{"formula": "Y2O3", "sg": "No. 12", "case": "same cell size and shape as Nd2O3", "xc": "PBEsol+SOC", "calculated E_g [eV]": 3.84, "measured": "unstrained Y2O3 (Ia-3): band gap 5.6 eV (approximate)"}
{"formula": "Lu3AlN", "sg": "No. 221", "xc": "LAK", "calculated E_g [eV]": 0.00}
{"formula": "In4GaSb3As2", "sg": "R3m", "xc": "HSE", "calculated E_g [eV]": 0.00}
{"formula": "Zr3SnSe8", "sg": "No. 166", "xc": "rev-vdW-DF2", "calculated E_g [eV]": 0.00}
{"formula": "Au5Ag", "sg": "P2/m", "xc": "BEEF-vdW", "calculated E_g [eV]": 0.00}
{"formula": "MoSn2Se6", "sg": "No. 12", "xc": "r²SCAN", "calculated E_g [eV]": 0.00}
{"formula": "rock-salt HgSe", "xc": "M06-SX", "calculated E_g [eV]": 0.00, "measured": "HgSe (F-43m): band gap 0.0 eV (zero-gap material)"}
{"formula": "GaAl3N4", "sg": "No. 12", "xc": "HSE", "calculated E_g [eV]": 4.72, "measured": "GaAl3N4 (alloy, P63mc): band gap 5.2 eV (film, doped, 295 K, photoluminescence)"}
{"formula": "MgSc3O", "sg": "No. 221", "case": "strained +1.5% in shear between [110] and [001]", "xc": "HSE12", "calculated E_g [eV]": 0.00}
{"formula": "K2ScRuO6", "sg": "No. 38", "xc": "HSE", "calculated E_g [eV]": 0.00}
{"formula": "Sn2TiSe6", "sg": "No. 12", "xc": "r²SCAN+rVV10", "calculated E_g [eV]": 0.00}
{"formula": "Ba3La4O9", "sg": "R32", "xc": "r²SCAN", "calculated E_g [eV]": 3.35}